[PBE0@PBE] CuPt-ordered Ga2PAs (space group R3m), (11-20) surface, 3.9 Å film: computed band gap = 3.03 eV [experiment: bulk Ga2PAs (alloy, F-43m): band gap = 2.0 eV (300 K)]
[HSE06@PBE] orthorhombic tridymite (silicon dioxide) (space group C222_1, no. 20), (110) surface, d_slab = 13.1 Å: computed band gap = 3.67 eV [experiment: bulk SiO2 (phase not stated): band gap = 9.0 eV (indirect)]